Computed values

compound; space group; measured; method; remark; result
Y2CrB6; Pbam, #55; -; r2SCAN; the magnetic order is undecided; "largest atomic moment 1.95 μB; magnetisation 0.00 T; size of the spin polarisation at Fermi level 0.00 %; lead of parallel spins over the best other order -3 meV per magnetic atom"
Ca8PbCu7F32; Cmmm; -; r²SCAN+U; the magnetic order is undecided; "largest atomic moment 0.80 μB; magnetisation 0.02 T; lead of parallel spins over the best other order 0.0 meV per magnetic atom"
Cs3VMo2(SO4)6; C2/m; -; r²SCAN+U; -; "largest atomic moment 1.77 μB; magnetisation 0.00 T; lead of parallel spins over the best other order -2 meV per magnetic atom"
CaFeB2; Pnma; -; r2SCAN; -; "largest atomic moment 2.15 μB; magnetisation 0.00 T; size of the spin polarisation at Fermi level 0.00 %; lead of parallel spins over the best other order -40 meV per magnetic atom"
GdMg11TiSi11O36; Pm, #6; -; r2SCAN; the magnetic order is undecided; "largest atomic moment 6.80 μB; magnetisation 0.14 T; lead of parallel spins over the best other order -6 meV per magnetic atom"
Ni2Pd5; I4/mmm, #139; -; r2SCAN; -; "largest atomic moment 0.91 μB; magnetisation 0.39 T; size of the spin polarisation at Fermi level 64 %; lead of parallel spins over the best other order 11 meV per magnetic atom"
Fe8AuB8; Pmmn, #59; -; r2SCAN; the magnetic order is undecided; "largest atomic moment 2.06 μB; magnetisation 1.23 T; size of the spin polarisation at Fermi level 47 %; lead of parallel spins over the best other order 0.0 meV per magnetic atom"
Cu7ZnTa7TcN16; C2/m, #12; -; r2SCAN; the magnetic order is undecided; "largest atomic moment 1.66 μB; magnetisation 0.09 T; lead of parallel spins over the best other order -9 meV per magnetic atom"
ZrTi2Co3; P4/mmm, #123; -; r2SCAN; -; "largest atomic moment 1.43 μB; magnetisation 0.38 T; size of the spin polarisation at Fermi level 62 %; lead of parallel spins over the best other order 14 meV per magnetic atom"
Mn5O8; Pmn21, #31; Mn5O8 (C2/m): ordered moment = 3.8 μB (for Mn, 9 K, neutron powder diffraction); r²SCAN+U; -; "largest atomic moment 4.06 μB; magnetisation 0.76 T; lead of parallel spins over the best other order -7 meV per magnetic atom"
Ba2NbO4; I4/mmm, #139; -; r2SCAN; -; "largest atomic moment 0.25 μB; magnetisation 0.00 T; size of the spin polarisation at Fermi level 0.00 %; lead of parallel spins over the best other order -10 meV per magnetic atom"
Ti2Fe3Zn; P-3m1, #164; -; r2SCAN; -; "largest atomic moment 2.48 μB; magnetisation 0.58 T; size of the spin polarisation at Fermi level 25 %"